Computed values

ZnSe in R-3m | vdW-DF-cx | atomic volume: 25 Å³/atom [measured: ZnSe (F-43m): volume 22.55 Å³/atom (diffraction)]
Ca2PdCuP2 in P-6m2, +1% biaxial strain in the (0001) plane | PBEsol | atomic volume: 19 Å³/atom
Zn6InO8 in Fm-3m | PBEsol | enthalpy of formation: -1.2 eV/atom
FeNi2Au in R-3m | EAM (force field) | bulk modulus K: 133 GPa
PbMg2Cl6 in P-31m | PBEsol | softest optical mode frequency at q = 0 (negative if unstable): 47.12 cm⁻¹
Pb2CdSeTe2 in I4/mmm | HSE06 | calculated band gap Eg: 0.3 eV
Cu2ZnBr2I2 in P1 | r2SCAN | softest optical mode frequency at q = 0 (negative if unstable): 49.80 cm⁻¹ | mean high-frequency relative permittivity: 4.633 | isotropically averaged refractive index n(λ → ∞): 2.152
FeGe2F6 in P-1 | LDA+U | magnetization M: 0.4 μ_B/atom
Y5Ga3N8 in C222 | HSE06 | calculated band gap Eg: 2.2 eV
In2Al4N3Sb3 in P3m1 | r2SCAN | atomic volume: 19 Å³/atom
tetradymite-type Sb2SeTe2, -2% equibiaxial strain in (11-20) | r²SCAN+D4 | calculated band gap Eg: 0.0 eV [measured: unstrained Sb2SeTe2 (R-3m): band gap 0.34 eV (296 K, optical transmission)]
2H-TaTe2 in P63/mmc | rVV10 | enthalpy of formation: -0.2 eV/atom
YInAl2N4 in C2/m | PET-OMat-S (machine-learned potential) | modulus of rigidity (Hill average): 105.3 GPa | E_VRH: 265.6 GPa | Poisson's ratio (Voigt–Reuss–Hill average): 0.262 | polycrystalline longitudinal sound velocity: 7.453 km s⁻¹ | polycrystalline transverse sound velocity: 4.235 km s⁻¹ | θD^el: 628.5 K
Ca2Si3O8 in C2/m | TM | median energy of optical excitations: 11.94 eV
NbCo4Ti5 in P4/mmm, at p = 3 GPa | r2SCAN (remark: doubtful) | magnetization M: 0.3 μ_B/atom
BiScO3 in R3m | SevenNet-l3i5+D3(BJ) (machine-learned potential) | atomic volume: 15 Å³/atom [measured: BiScO3 (C2): volume 13.73 Å³/atom (diffraction)]